| Crystal | Symmetry | Method | Volume [Å³ per atom] | lab value |
|---|---|---|---|---|
| trigonal RuCoNiSi6 | P3m1 | r²SCAN | 13.4 | - |
| orthorhombic GeSi3 | Fmm2 | GGA-PBE | 22.4 | - |
| orthorhombic HfZrTi2Se8 | C222 | r²SCAN | 25.0 | - |
| B2 NiGa | - | PET-MAD-S 1.6 (machine-learned potential) | 11.9 | volume 12.02 Å³/atom (diffraction) |